Compound; Symmetry; System; Theory; Remark; Result; measured
monoclinic InSbSe3; P2_1/m, monoclinic; -; mBJ; -; electron effective mass m* 0.23 mₑ; -
Ti2TaNb3; Cmmm; on the lattice of Ti2TaMo3; r²SCAN; without LO-TO splitting; highest optical phonon frequency at Γ 242 cm-1; -
rhombohedral Ni2PtAg3Bi6; R-3, rhombohedral; (0001) plane strained biaxially by +1%, remaining dimensions unchanged; HSE; -; computed electronic band gap 0.00 eV; -
InAl2N3; P3m1; at 1.5 GPa; HSE; -; computed minimum direct band gap 2.347 eV; -
anatase-type SnO2; I4_1/amd, tetragonal; -; DFT-LDA; doubtful: it includes the strain energy of another functional's geometry; formation energy -1.95 eV/atom; SnO2 (tetragonal, P42/mnm): formation enthalpy = -580.7 kJ/mol, or -2.006 eV/atom (298 K)
Sn2SSe; C2/m; -; r²SCAN+rVV10+SOC; -; average volume per atom 25.4 Å³/atom; -
ScAl3AsS3; Immm; -; GGA-PBEsol; -; formation energy -0.81 eV/atom; -
orthorhombic SiH3I; Pmn2_1, orthorhombic; with the lattice vectors of SiH3Br; DFT-LDA; -; computed minimum direct band gap 2.173 eV; -
tetragonal Al3P2As; I-4m2, tetragonal; -; r²SCAN; -; formation energy -0.70 eV/atom; -
10H-ZnS; P63mc; +0.75% biaxial strain in the (11-20) plane; HSE; -; computed electronic band gap 3.31 eV; unstrained ZnS (phase not stated): band gap = 3.6 eV (300 K)
rhombohedral CaB2HfO6; R-3c, rhombohedral; -2.4% biaxial strain parallel to (0001); GGA-PBEsol; -; "lowest optical phonon frequency at Γ (imaginary shown as negative) 46.48 cm-1; direction-averaged optical dielectric constant 3.425; n_∞ (orientational average) 1.851; birefringence n_∥ − n_⊥ relative to the optic axis -0.105"; -
orthorhombic IF; Cmcm, orthorhombic; -; RS-DDH+SOC; -; computed minimum direct band gap 3.316 eV; -
orthorhombic TiGe; Cmcm, orthorhombic; -; MACE-MPA-0 (machine-learned potential); -; formation energy -0.60 eV/atom; -
Ca3MgC8; Immm; -; r²SCAN; -; computed electronic band gap 2.23 eV; -
Au5Sn; R32; -; optB88-vdW; -; N(E) within ~0.2 eV of E_F 0.285 states/eV per atom; -
PbMoF6; R-3; -; GGA-PBEsol; -; magnetization M 0.25 μB per atom; -
tetragonal TiMo7; P4/mmm, tetragonal; -; HISS+SOC; -; computed electronic band gap 0.00 eV; -
Mg2ScSn; P4/mmm; +1.2% biaxial strain in the (001) plane; HSE; -; average volume per atom 22.1 Å³/atom; -
hexagonal CuAg3; P-6m2, hexagonal; -; GGA-PBEsol; -; average volume per atom 15.5 Å³/atom; -
cubic Ba2Rh; Fm-3m, cubic; with the lattice vectors of Sr2Rh; r²SCAN+SOC; -; computed electronic band gap 0.00 eV; -
CuSeO3; P-1; -; vdW-DF-cx; not the ground state; largest atomic spin magnetic moment 0.548 μB; CuSeO3 (monoclinic, P21/c): ordered moment = 0.46 μB (for Cu, 1.5 K, neutron diffraction)
monoclinic LaHf2Cd3In6; C2/m, monoclinic; -; SOGGA; -; formation energy -0.26 eV/atom; -
trigonal Sn3CdZn2O6; P3m1, trigonal; -; GGA-PBEsol; -; computed electronic band gap 0.00 eV; -
Hf2TiGeO8; C222; -; SCAN+rVV10; -; formation energy -3.24 eV/atom; -
tetragonal Sc4AsS4; I4/m, tetragonal; -; r²SCAN; -; intrinsic resistivity at 300 K 36.8 micro-ohm cm; -
tetragonal Cs2MoOF5; I4mm, tetragonal; -; HSE; without LO-TO splitting; highest optical phonon frequency at Γ 990 cm-1; -
orthorhombic CdSiAsP; I2_12_12_1, orthorhombic; -; GGA-PBEsol; doubtful; "direction-averaged optical dielectric constant 12.23; n_∞ (orientational average) 3.498"; -
cubic ZnNi2Ga; Fm-3m, cubic; -; GGA-PBEsol; -; "N(E) within ~0.2 eV of E_F 0.542 states/eV per atom; mean magnitude of the group velocity on the Fermi surface 5.893 10⁵ m/s"; -
orthorhombic HfMoVN3; Imm2, orthorhombic; -; PBEsol+DMFT; -; computed electronic band gap 0.00 eV; -
hexagonal Zn2CoSn; P6_3/mmc, hexagonal; -; DFT-LDA; doubtful: it includes the strain energy of another functional's geometry; formation energy 0.04 eV/atom; -
monoclinic Sb4Te4I3Cl; Cm, monoclinic; -; PET-OMat-S+D3(BJ) (machine-learned potential); -; "G_VRH 11.17 GPa; modulus of elasticity (Hill average) 28.50 GPa; Poisson's ratio ν_H in the Hill approximation 0.276"; -
monoclinic Cd4SSe3; Pm, monoclinic; +0.8% biaxial strain parallel to (001); GGA-PBEsol; without LO-TO splitting; highest optical phonon frequency at Γ 261 cm-1; -